Computed values

| Crystal | Symmetry | System | Functional | Remark | Result |
|---|---|---|---|---|---|
| Al2 Hg1 O6 Si1 | C2 | - | r2SCAN | - | incompressibility 141 GPa |
| AgPbAuO2 | C2/c | (211) surface | r2SCAN | - | surface energy per unit area 0.4 J m⁻² |
| ordered MgSnAs1.5P0.5 | C2 | H_{i} center | r2SCAN+rVV10, against HSE06's band edges | - | ionisation energy of the defect's deepest level with respect to the closer band edge 0.35 eV; donor level below the CBM 0.35 eV; acceptor energy level EA measured from the top of the valence band 1.14 eV; ΔE_form(H_i, q = +1) at the VBM 0.61 eV |
| TiW2Au | P4/nmm | - | r2SCAN | - | mass density 15.76 g cm⁻³; energy relative to competing phases 9 meV/atom; E_coh 6.24 eV per atom; total DOS at the Fermi energy 0.30 per eV per atom |
| Mg1 Sb1 Sc1 Te1 | P4/mmm | - | r2SCAN | - | shear modulus of elasticity 36 GPa; E 90 GPa |
| Cu1 Mg30 Mn1 O32 | P4/mmm | - | r2SCAN+U | the magnetic order is undecided | net magnetization 0.1 μ_B/atom |
| corundum-type Mg4Ta2O9 | P-3c1 | - | a hybrid's calculation of manganese's light (HSE06 ΔSCF on r2SCAN+U's structure, scaled to measurement) | - | luminescence energy of divalent manganese 1.65 eV |
| Cd1 Cu2 S2 Se2 Si1 | C2 | - | r2SCAN+rVV10 | - | incompressibility 78 GPa |
| B2 Ni2 Rb1 | Cmcm | - | r2SCAN | - | incompressibility 74 GPa |
| As8 O35 Sr1 V11 | P4 | - | r2SCAN+U | - | incompressibility 30 GPa |
| C1 Hf1 O32 Sc7 V7(101) surface | Fmm2 | - | r2SCAN | - | surface energy per unit area 0.8 J m⁻² |
| Mg1 O4 Sn1 Zn1 | P4_122 | - | r2SCAN | - | shear modulus of elasticity 75 GPa; E 194 GPa |